First-principles data

## HgZn2S3 (R3m), Cu at the Zn position (site 1 of 2), 1 of 8 replaced
DFT-HSE06 results
remark: doubtful
calculated widest band gap in the vicinity of the Fermi level: 1.576 eV
net magnetic moment of the simulation cell (spin only): 0.000 μB
highest spin moment of any atom: 0.000 μB

## Sc5Ga3N8 (P2/m)
DD-r²SCANH results
calculated widest band gap in the vicinity of the Fermi level: 2.262 eV
calculated E_gap (HOMO-LUMO): 2.262 eV

## Hg5ZnS6 (P3m1), neutral vacant S site (site 6 of 6), simulation box of 36 atoms
DFT-HSE06 results
calculated widest band gap in the vicinity of the Fermi level: 1.139 eV
calculated E_gap (HOMO-LUMO): 1.139 eV

## delafossite AgAlO2 (R-3m), Pt at the Ag position, 1 of 7 replaced
DFT-HSE06 results
calculated widest band gap in the vicinity of the Fermi level: 1.873 eV
calculated E_gap (HOMO-LUMO): 0.000 eV
expt.: undoped AgAlO2 (3-layer polytype, R-3m): band gap 3.2 eV (powder, diffuse reflectance)

## 4H-SiC (P6_3mc), Sn at the C position (site 2 of 2), 1 of 36 replaced
DFT-r2SCAN results
calculated widest band gap in the vicinity of the Fermi level: 1.214 eV
calculated E_gap (HOMO-LUMO): 1.214 eV
expt.: undoped SiC (4H, P63mc): band gap 3.26 eV (below 5 K)

## Al2BPAs2 (P3m1)
DFT-PBEsol results
calculated widest band gap in the vicinity of the Fermi level: 0.329 eV
calculated E_gap (HOMO-LUMO): 0.329 eV

## RbAg3Te2 (P-3m1), neutral vacant Te site, simulation box of 36 atoms
DD-RSH-CAM results
calculated widest band gap in the vicinity of the Fermi level: 2.724 eV
calculated E_gap (HOMO-LUMO): 2.724 eV

## In2Ga3AlP6 (Pm), Zn at the Ga position (site 2 of 3), 1 of 6 replaced
DFT-r2SCAN results
calculated widest band gap in the vicinity of the Fermi level: 1.598 eV
calculated E_gap (HOMO-LUMO): 0.000 eV

## PbGaBO4 (Pnma)
DFT-HSE06 results
calculated widest band gap in the vicinity of the Fermi level: 4.306 eV
calculated E_gap (HOMO-LUMO): 4.306 eV

## Ag2S (Cmcm), Cu substituting for Ag (6-fold site), 1 in 16
r²SCAN50 results
calculated widest band gap in the vicinity of the Fermi level: 4.502 eV
calculated E_gap (HOMO-LUMO): 4.502 eV
expt.: undoped Ag2S (P21/c): band gap 0.92 eV (powder, diffuse reflectance spectroscopy)

## Ga7AlP3As5 (Cm)
AM05 results
calculated widest band gap in the vicinity of the Fermi level: 1.092 eV
calculated E_gap (HOMO-LUMO): 1.092 eV

## Mg3Zn3S4Se2 (Cm)
DFT (LDA) results
calculated widest band gap in the vicinity of the Fermi level: 1.868 eV
calculated E_gap (HOMO-LUMO): 1.868 eV

## Nb2WMo2S10, 2D sheet
DFT-HSE06 results
calculated widest band gap in the vicinity of the Fermi level: 1.332 eV
calculated E_gap (HOMO-LUMO): 0.000 eV

## BaAgF5 (P-1), Cl substituting for F (site 2 of 5), 1 in 20
DFT-PBEsol results
calculated widest band gap in the vicinity of the Fermi level: 4.165 eV
calculated E_gap (HOMO-LUMO): 1.284 eV

## La2HfO5 (C2/c), neutral native Hf interstitial, simulation box of 48 atoms
DFT-PBEsol results
calculated widest band gap in the vicinity of the Fermi level: 2.688 eV
calculated E_gap (HOMO-LUMO): 0.070 eV

## HfSnO4 (Pmmm), Cl at the O position (next to 1 Hf and 2 Sn), 12.5% Cl-doped
DFT-HSE06 results
calculated widest band gap in the vicinity of the Fermi level: 1.567 eV
calculated E_gap (HOMO-LUMO): 0.000 eV

## KCr3O8 (P-1), neutral vacant O site (site 2 of 3), simulation box of 36 atoms
r²SCAN+rVV10 results
remark: doubtful
calculated widest band gap in the vicinity of the Fermi level: 0.316 eV

## Na3MgHP2O8 (P-1), neutral vacant Na site (3-fold site), simulation box of 45 atoms
DFT-PBEsol results
remark: doubtful: the moment doesn't fit the electron count, so bands are partly filled on this k-mesh
calculated widest band gap in the vicinity of the Fermi level: 4.996 eV
calculated E_gap (HOMO-LUMO): 0.000 eV

## SnPt2S4Se2 (P3m1), neutral vacant S site (site 2 of 4), simulation box of 36 atoms
r²SCAN+rVV10 results
calculated widest band gap in the vicinity of the Fermi level: 0.227 eV
calculated E_gap (HOMO-LUMO): 0.227 eV

## Cd3ZnS2Se2 (Cmm2), neutral Zn-on-Cd antisite (site 1 of 2), simulation box of 32 atoms
DFT-PBEsol results
calculated widest band gap in the vicinity of the Fermi level: 0.828 eV
calculated E_gap (HOMO-LUMO): 0.828 eV

## Ba2SrSeO6 (Fm-3m), Br substituting for O, 1 in 24
DD-RSH-CAM results
remark: doubtful
calculated widest band gap in the vicinity of the Fermi level: 2.857 eV

## La2FeSnO6 (R-3)
HSE12s results
remark: not the ground state; doubtful
calculated widest band gap in the vicinity of the Fermi level: 3.684 eV

## La3LuO6 (Pm), neutral vacant O site (site 2 of 6), simulation box of 30 atoms
DFT-HSE06 results
calculated widest band gap in the vicinity of the Fermi level: 3.615 eV
calculated E_gap (HOMO-LUMO): 1.006 eV

## CdSnZnO3 (P2_1/m)
OFR2 results
calculated widest band gap in the vicinity of the Fermi level: 0.673 eV
calculated E_gap (HOMO-LUMO): 0.673 eV

## HgZnS2 (Pm), neutral Zn-on-Hg antisite (site 3 of 3), simulation box of 24 atoms
mTASK results
calculated widest band gap in the vicinity of the Fermi level: 1.843 eV
calculated E_gap (HOMO-LUMO): 1.843 eV

## BaSiSe3 (C2/m), As at the Se position (3-fold site), 4.17% As-doped
optB86b-vdW results
calculated widest band gap in the vicinity of the Fermi level: 1.387 eV
calculated E_gap (HOMO-LUMO): 0.491 eV

## KBaVF6 (P3m1)
HISS results
remark: doubtful
calculated widest band gap in the vicinity of the Fermi level: 5.223 eV

## MgCd2Zn4O7 (Cm)
DSH results
calculated widest band gap in the vicinity of the Fermi level: 3.092 eV
calculated E_gap (HOMO-LUMO): 3.092 eV

## KAgCO3 (Ibca), F substituting for O (4-fold site), 1 in 12
DFT-r2SCAN results
calculated widest band gap in the vicinity of the Fermi level: 1.432 eV
calculated E_gap (HOMO-LUMO): 0.219 eV

## W2MoS4Te2, neutral Te-on-S antisite (site 4 of 4) in a sheet, simulation box of 27 atoms
vdW-DF3-opt2 results
calculated widest band gap in the vicinity of the Fermi level: 1.472 eV
calculated E_gap (HOMO-LUMO): 1.472 eV

## beta-V2O5 (P21/m), Se substituting for V (4-fold site), 1 in 8
GW (G₀W₀@r²SCAN) results
remark: doubtful
calculated widest band gap in the vicinity of the Fermi level: 1.267 eV
expt.: undoped V2O5 (Pmmn): optical gap 2.31 eV (powder, diffuse reflectance)

## K2Cu3Se4O12 (P-1), neutral Se vacancy (site 1 of 2), 42-atom cell
r²SCAN+D4 results
calculated widest band gap in the vicinity of the Fermi level: 1.692 eV
calculated E_gap (HOMO-LUMO): 0.519 eV